Computed values

Q: What does DFT-PBEsol give for tetragonal In₂BAs₂Sb (space group I-4m2, no. 119)?
A: The calculated E_gap is 0.0 eV.

Q: What does DFT (r2SCAN) give for nitratine (sodium nitrate) (space group R-3c, no. 167)?
A: The calculated E_gap is 3.6 eV.

Q: What does GW (G₀W₀@PBE) give for trigonal AlBN₂ (space group P3m1, no. 156) (-0.75% strain applied along the [1-100] axis)?
A: The calculated E_gap is 5.5 eV.

Q: What does hybrid DFT (HSE06) give for LiF (space group Fm-3m) (at 6 GPa)?
A: The calculated E_gap is 12.3 eV.
In the lab, LiF (Fm-3m) at ambient pressure shows an optical gap of 12.61 eV (at an unstated temperature).

Task: estimate the GW (G₀W₀@PBE) result for wurtzite boron phosphide ((11-20) in-plane biaxial strain of +2.4%).
Answer: calculated E_gap 1.7 eV
In the lab, unstrained BP (F-43m) shows a band gap of 2.0 eV (300 K).

Q: What does PBE0@PBE give for zinc-blende GaAs (space group F-43m) (at 2 GPa)?
A: The calculated E_gap is 2.2 eV.
As measured, GaAs (F-43m) at ambient pressure has a band gap of 1.42 eV (298 K, direct).

Q: What does DFT (LDA) give for CaAl2Si2 (space group P-3m1)?
A: The calculated E_gap is 0.0 eV.
Experiment gives CaAl2Si2 (P-3m1) a band gap of 0 eV (CaAl2Si2 type, a metal, no gap).

Task: estimate the DFT-PBEsol result for fluorite-type PtGa₂ (space group Fm-3m, no. 225) ((110) in-plane biaxial strain of -3%, no out-of-plane cell relaxation).
Answer: calculated E_gap 0.0 eV
Measurements on unstrained PtGa2 (CaF2 type, Fm-3m) find a band gap of 0 eV (a metal, no gap).

Q: What does DFT-PBEsol give for hexagonal NbZr₃N₄ (space group P-6m2, no. 187)?
A: The calculated E_gap is 0.0 eV.

Task: estimate the DFT (LDA) result for cubic lithium zinc nitride (LiZnN) (space group F-43m, no. 216).
Answer: calculated E_gap 1.0 eV
As measured, it has a band gap of 1.98 eV (photoacoustic spectroscopy).

Task: estimate the HSE06@PBE result for yellow thallium iodide.
Answer: calculated E_gap 2.6 eV
Experiment gives TlI (Cmcm) a band gap of 2.8 eV.

Q: What does HSE06@PBE give for tetragonal Tl₂InGaSe₄ (space group I-42m, no. 121)?
A: The calculated E_gap is 0.9 eV.

Q: What does GW (G₀W₀@PBE) give for rock salt calcium oxide (under 8 GPa)?
A: The calculated E_gap is 5.9 eV.
Experimentally, CaO (Fm-3m) at ambient pressure has a band gap of 7.0 eV.

Q: What does MS2 give for zinc-blende CdSe (space group F-43m)?
A: The calculated E_gap is 0.9 eV.
When it is measured, the band gap is 1.71 eV (zinc blende).

Task: estimate the DFT (LDA) result for InGaN2 (space group P3m1) (-1% biaxial strain in the (0001) plane).
Answer: calculated E_gap 0.5 eV
Measurements on In0.5Ga0.5N (alloy, wurtzite, P63mc) find a band gap of 1.75 eV (film, 295 K, optical absorption).

Task: estimate the DFT (LDA) result for tetragonal zirconium monosulfide (ZrS) (space group P4/nmm, no. 129) (+2.25% shear, axes [100] and [001]).
Answer: calculated E_gap 0.0 eV
In the lab, unstrained ZrS (NaCl type, Fm-3m) shows a band gap of 0 eV (a metal, no gap).

Task: estimate the r²SCAN+rVV10 result for La3LuS4 (space group Pm-3m).
Answer: calculated E_gap 0.0 eV

Task: estimate the PW91 result for AuCu2In (space group P3m1).
Answer: calculated E_gap 0.0 eV

Task: estimate the DFT-PBE result for ScP (space group Fm-3m) (on the lattice of ScAs).
Answer: calculated E_gap 0.0 eV
In experiments on unstrained ScP (Fm-3m), the band gap is 1.1 eV (p to d gap).

Q: What does HSEsol give for tetragonal AlNiBN (space group P4/nmm, no. 129)?
A: The calculated E_gap is 0.0 eV.

Q: What does GW (G₀W₀@PBE) give for B1 barium telluride (under 1 GPa)?
A: The calculated E_gap is 2.4 eV.

Q: What does DFT-PBEsol give for hexagonal lanthanum scandate (LaScO₃) (space group P-6m2, no. 187) (under 1.5 GPa)?
A: The calculated E_gap is 1.5 eV.
In experiments on LaScO3 (Pnma) at ambient pressure, the band gap is 6.0 eV (onset of optical conductivity).

Task: estimate the DFT (r2SCAN) result for Au (space group Fm-3m) (at 8 GPa).
Answer: calculated E_gap 0.0 eV
Experimentally, Au (Fm-3m) at ambient pressure has a band gap of 0 eV (a metal, no gap).

Task: estimate the GW (G₀W₀@PBEsol) result for orthorhombic iron diphosphide (FeP₂) (space group Pnnm, no. 58) (at the lattice parameters of RuP₂).
Answer: calculated E_gap 0.4 eV
Experiment gives unstrained FeP2 (C18, Pnnm) a band gap of 0.4 eV.